Comparing methods with experiment: lattice constant a

DyAuGe (P63mc): calculated: DFT (PBEsol) 4.413 Å | lab: 4.41 Å (single crystal, 295 K, single-crystal X-ray diffraction); 4.411 Å (diffraction)
Cs2PdI2Br4 (I4/mmm): calculated: DFT (r2SCAN) 8.567 Å | lab: 8.49 Å (diffraction)
LaAl4 (I4/mmm): calculated: DFT (r2SCAN) 4.347 Å; DFT (PBEsol) 4.295 Å; DFT (PBE) 4.346 Å | lab: 4.43 Å (BaAl4 type); 4.48 Å (D1_3); 4.42 Å (D1_3)
SrSn2As2 (R-3m): calculated: DFT (r2SCAN) 4.242 Å; DFT (PBEsol) 4.217 Å | lab: 4.204 Å (diffraction)
EuMg2Sb2 (P-3m1): calculated: DFT (PBEsol) 4.669 Å; PBE0 4.707 Å; r2SCANh 4.7 Å; DFT (PBE) 4.724 Å; hybrid DFT (HSE06) 4.709 Å | lab: 4.653 Å (trigonal CaAl2Si2-type, single crystal, 6.6 K, single-crystal neutron diffraction); 4.686 Å (trigonal CaAl2Si2-type, 300 K, powder XRD)
BaGaBO3F2 (P63/m): calculated: DFT (r2SCAN) 4.894 Å; DFT (PBEsol) 4.88 Å | lab: 4.907 Å (diffraction)
PrZn3P3 (P63/mmc): calculated: DFT (PBEsol) 3.979 Å | lab: 4.038 Å (diffraction); 4.04 Å (single crystal, single-crystal X-ray diffraction)
PtCdF6 (R-3): calculated: DFT (PBE) 5.307 Å; DFT (PBEsol) 5.124 Å; DFT (r2SCAN) 5.105 Å | lab: 5.12 Å (LiSbF6 type, powder)
AuCu3-type UIr3: calculated: DFT (r2SCAN) 4.024 Å | lab: 4.037 Å (X-ray powder diffraction); 4.023 Å (Cu3Au type)
UFe3B2 (P6/mmm): calculated: DFT (r2SCAN) 5.071 Å; DFT (PBEsol) 5.045 Å | lab: 5.049 Å (X-ray diffraction); 5.051 Å (CeCo3B2 type)
MnHgC4N4Se4 (I-4): calculated: DFT (PBEsol) 11.33 Å | lab: 11.454 Å (295 K, diffraction)
argyrodite-type Ag7AsS6: calculated: PBE0 10.59 Å; hybrid DFT (HSE06) 10.51 Å; DFT (PBE) 10.63 Å; DFT (r2SCAN) 10.51 Å; DFT (PBEsol) 10.34 Å | lab: 10.475 Å (diffraction)
YCu6O8Cl (Fm-3m): calculated: DFT (r2SCAN) 9.171 Å | lab: 9.256 Å (298 K, neutron powder diffraction)
EuS (Fm-3m): calculated: DFT (PBEsol) 5.713 Å | lab: 5.968 Å; 5.968 Å (cubic, 298.15 K)
HoIn3 (Pm-3m): calculated: DFT (PBEsol) 4.56 Å | lab: 4.57 Å (diffraction)
Sc2FeIr5B2 (P4/mbm): calculated: DFT (r2SCAN) 9.352 Å; DFT (PBE) 9.369 Å | lab: 9.373 Å (diffraction)